Compound; Symmetry; Case; lab value; Theory; Remark; Theoretical electronic band gap [eV]
Y3Au2Ga; P4/mmm; (110) surface, 5.0 Å film; -; SG4; -; 0.00
Sr2Sn; -; (001) film, about 10 Å thick, with Ba for the outermost Sr; -; HSE06; -; 0.44
trigonal RuNi(112̄0) surface; P3m1, #156; 6.6-Å-thick slab; -; HSE06; -; 0.00
trigonal Hf₂NbC₃; P3̄m1, #164; -; -; HSE06; -; 0.00
triclinic K₂MnHgCl₆(110) surface; P1̄, #2; 7.2-Å-thick slab; -; r²SCAN; "not the ground state; doubtful: the cells may differ in a second way, such as a distortion that only some of them made, so their differences needn't come from the stated change"; 2.66
Sr₆Pt₂Pd; -; thin (101̄0)-oriented layer, ca. 13 Å thick, in the ordered crystal's own setting, outermost Pt sites occupied by Cu; -; PBEsol; -; 0.00
orthorhombic platinum monogermanide(110) surface; -; 9.4-Å-thick slab; bulk PtGe (Pnma): band gap 0 eV (a metal, no gap); PBEsol; -; 0.00
Mg3Ge2; P43212; (101) surface, 9.9 Å film; -; r²SCAN; -; 0.00